1. HfSnO4 (Cmmm): the study of doping limits (r2SCAN, against HSE06's band edges) n-type Fermi-level pinning position below the conduction band edge -0.45 eV, lowest Fermi level attainable by p-type doping, referenced to the VBM 0.67 eV, lower of the two doping limits, each measured into the gap from its band edge -0.45 eV
2. MgBe2As2 (P-3m1): HSE06 theoretical min. direct gap 3.15 eV, theoretical band gap including spin-orbit coupling 0.84 eV
3. (101) Cd2SiS4 surface (I-42m): the study of adsorption in HSE06 (starting from r2SCAN's structures) H adsorption energy (HSE06) 1.71 eV
4. CaSn2O3 (Pnma): DD-r2SCANH with spin-orbit coupling DD-r²SCANH direct–fundamental gap difference Eg,dir − Eg 0.32 eV
5. (100) CaNi3Sb2 surface (C2/m): learned potential, on a structure that it relaxed and DFT didn't E_ads(H) from an ML potential on its own relaxed geometry without DFT relaxation -0.47 eV, MLIP adsorption energy of CH3 at the MLIP-relaxed geometry, without DFT relaxation 0.46 eV, machine-learning force field (MLFF) ΔE_ads(H) − ΔE_ads(CH3) after MLFF relaxation with no DFT refinement -0.94 eV
6. (0001) Mg3Si2Se6 surface (P-31c), slab: large: the study of adsorption in HSE06 (starting from r2SCAN+rVV10's structures) ΔE_ads(CO) at the HSE06 level -0.51 eV
7. BaTeF6 (Fdd2): HSE06 theoretical VBM–CBM gap 7.10 eV
8. Ti2PtAl (I4/mmm): r²SCAN cell volume per atom 15.8 Å^3/atom
9. CuZnF5 (P21/c): r²SCAN cell volume per atom 11.5 Å^3/atom
10. KNa2CuO2 (I4/mmm): r²SCAN theoretical density 3.09 g/cc, atomisation energy per atom 3.33 eV/atom
11. MnRh2O4 (Fd-3m): r2SCAN+U+rVV10 cell volume per atom 11.4 Å^3/atom
12. NbBO4 (I-4): r²SCAN heat of formation -2.64 eV/atom
13. IrSn2 (Fm-3m): r²SCAN cell volume per atom 21.5 Å^3/atom [experiment: volume 21.22 Å³/atom (diffraction)]
14. (001) Sc4GeSe3 surface (I4/mmm): r²SCAN specific surface energy 0.65 J/m^2
15. TaV2C (Cmcm), (021) surface: r²SCAN specific surface energy 2.93 J/m^2
16. MnCuGa (Imma): r²SCAN theoretical density 7.53 g/cc, ΔE vs. competing phases 28 meV atom⁻¹, atomisation energy per atom 3.48 eV/atom, D(EF) 0.28 per eV per atom
17. Hf5Hg3 (I4/mcm), (101) surface: r²SCAN workfunction 3.99 eV
18. Hf2NbC3 (P-3m1): r²SCAN cell volume per atom 12.0 Å^3/atom
19. (001) Sr4Au3Zn surface (Pmm2): BEEF-vdW, on RPBE's structures BEEF-vdW-computed energy of adsorption for COOH -1.61 eV, BEEF-vdW adsorption energy of COOH relative to that of HCOO 1.76 eV, BEEF-vdW-computed energy of adsorption for HCOO -3.37 eV
20. GaAl31Sb16P16 (C2): HSEsol theoretical VBM–CBM gap 1.71 eV
21. LaSc4Au5 (P4/mmm): r2SCAN+rVV10 G 39 GPa, E 104 GPa
22. ZrCu2Zn (Fm-3m): r²SCAN G 50 GPa, E 134 GPa
23. Ca3SbBO3 (P63/mmc): HSE06 magnetic moment per atom 0.00 μB per atom
24. (110) double perovskite Sr2MgWO6 surface (I4/m): r²SCAN specific surface energy 1.32 J/m^2
25. Zn3Se2S (Cc), Br_Se defect: a hydrogen-like model (on r2SCAN's band mass) (remark: a hydrogen-like estimate) deepest defect level from the nearest band edge (HSE06) 0.03 eV, EC − ED for Br (HSE06) 0.03 eV
26. (112) W2FeB2 surface (Immm): the study of adsorption in HSE06 (starting from r2SCAN's structures) O adsorption energy (HSE06) -1.14 eV
27. Ba2SeO5 (I4mm): HSE06 theoretical min. direct gap 4.00 eV, theoretical band gap including spin-orbit coupling 4.00 eV, theoretical density 5.22 g/cc, ΔE vs. competing phases 36 meV atom⁻¹
28. CaAg2Te2 (P-3m1): HSE06 cell volume per atom 27.8 Å^3/atom
29. Ba3Sc2O6 (I4/mmm): G0W0@r2SCAN theoretical Eg (G0W0) 3.83 eV
30. LaMgAl3O7 (Cmm2): DD-r2SCANH with spin-orbit coupling DD-r²SCANH direct–fundamental gap difference Eg,dir − Eg 0.14 eV
31. U2RuC2 (I4/mmm): r²SCAN surface energy of the most stable facet and termination 1.66 J/m^2, work function ϕ of the energetically favoured termination of the easiest-to-form crystal face 2.76 eV
32. LaNi2ZnAl4 (Immm), H_i defect: r²SCAN binding energy for single-H insertion 0.20 eV, change in cell volume induced by one extra hydrogen atom 3.2 Å³, H-induced change in net cell magnetic moment (one atom added) 0.00 Bohr magnetons